Computed values

r2SCAN meta-GGA predicts that a neutral Au vacancy in B2 ZnAu [Pm-3m] (32-atom cell, Au-rich) has a formation energy of 0.48 eV.
DFT (PBEsol) predicts that the (11-20) surface of MnSb [P63/mmc] (4.0 Å film) has a work function of 4.46 eV.
rSCAN gives a Zr(W) center (next to 4 Ge and 6 Si) in WSiGe [Pmmn, no. 59] (25% Zr-doped) a density of states within about 0.4 eV of the Fermi level of 0.233 states/eV per atom.
DFT (PBEsol) predicts that the (0001) surface of InGaO3 [R-3] (19.1 Å film) (remark: doubtful: it includes the strain energy of another functional's geometry) has a surface energy of 1.15 J/m2.
DFT (PBE) gives Ti2SiGe [C2/m] a volume of 15.5 Å³/atom.
r2SCAN meta-GGA gives a neutral Pd vacancy (8-fold site) in Pd6AlBBi [P-6] (27-atom cell, from the pure elements) a formation energy of 0.89 eV.
DFT (PBE) gives h-Al2Ti (100) (d_slab = 11.8 Å) a work function of 4.21 eV.
PBE+D3(BJ) predicts that a nanosheet of BiSbTe3 [Cm, no. 8] (2-layer-thick film) has a mean distance to the nearest neighbour of 3.043 Å, a height between the outermost atoms of 17.64 Å and a mean spacing of the layers of 10.12 Å.
DFT-LDA gives N substituting for O (site 3 of 6) in Pb3ZrTi2O9 [Pmm2] (1 in 18) (remark: doubtful) a net spin moment of the cell of 0.935 μB and a largest spin moment on one atom of 0.401 μB.
LAK predicts that the (010) surface of InGa2Al2As5 [Cm] (8.2 Å film) has an ionization energy of 5.44 eV.
r2SCAN meta-GGA gives an I(S) center in O3-type sodium chromium disulfide (1 in every 14 substituted) a net spin moment of the cell of 22 μB and a largest spin moment on one atom of 2.999 μB.
DFT (PBEsol) gives rock-salt germanium monotelluride (100) (d_slab = 12.0 Å) (remark: doubtful: the cells may differ in a second way, such as a distortion that only some of them made, so their differences needn't come from the stated change) a calculated band gap of 0.42 eV. In experiments on bulk GeTe (distorted rock salt, R3m), the band gap is 0.6 eV.
DFT-LDA predicts that B substituting for Si (site 1 of 5) in CSi5 [P-6m2] (3.33% B) has a density of states within about 0.4 eV of the Fermi level of 0.120 states/eV per atom.
DFT (PBE) predicts that the (10-10) surface of CdS [P63mc] (3.6 Å film) has a surface energy of 0.25 J/m2.
DFT (PBEsol) gives Ni2AsBi [P-6m2, no. 187] an elastic Debye temperature of 244.2 K.
DFT (PBEsol) gives GaBAl6P8 [P1] a hole mass (harmonic mean over directions) of 0.335 m_e and an energy of mixing from GaAl3P4 and BAl3P4 in the Cc structure of 4.572 meV/atom.
rSCAN gives Ti3Pb (0001) [P63/mmc, no. 194] (d_slab = 4.7 Å) a density of states within about 0.2 eV of the Fermi level of 1.819 states/eV per atom.
DFT-LDA gives Fe3Mn (010) [C2/m, no. 12] (d_slab = 6.0 Å) (remark: doubtful) a work function of 4.75 eV.
rSCAN predicts that Sb2O3 (antimony(III) oxide) [P21/c, no. 14] (remark: doubtful: it includes the strain energy of another functional's geometry) has a formation energy of -1.46 eV/atom. Experiment gives Sb2O3 (solid I) a formation enthalpy of -1.4687 eV/atom (298 K).
DFT (PBE) predicts that a Cu(Co) center (next to 8 Co and 4 Ta) in ordered Ta0.5Nb0.5Co3 [P4/mmm, no. 123] (16.7% Cu-doped) (remark: doubtful) has a spin polarisation near the Fermi level of -19.55 %.
PBE0@PBE predicts that a nanosheet of CdPbTe2 [R3m, no. 160] (3-layer-thick film) has a calculated band gap of 1.78 eV.
r2SCAN meta-GGA predicts that ordered Sn0.5Si0.5O2 [Cmmm, no. 65] (subjected to +1.5% equibiaxial strain parallel to (001), a {001} plane of the underlying tetragonal lattice) has a calculated widest gap near the Fermi level of 2.599 eV and a calculated gap between filled and empty levels of 2.599 eV.
PET-OMat-S (machine-learned potential) gives In2PSb [P3m1] an elastic constant C44 of 16.29 GPa, a Poisson's ratio (Hill average) of 0.301, a Vickers hardness (empirical estimate) of 3.052 GPa, a longitudinal speed of sound in a polycrystal of 3.750 km/s, a transverse speed of sound in a polycrystal of 1.999 km/s and an elastic Debye temperature of 210.8 K.
DFT (PBEsol) gives AlGaLi2O4 (010) [C2/m, no. 12] (d_slab = 5.7 Å) an electron affinity of 3.10 eV.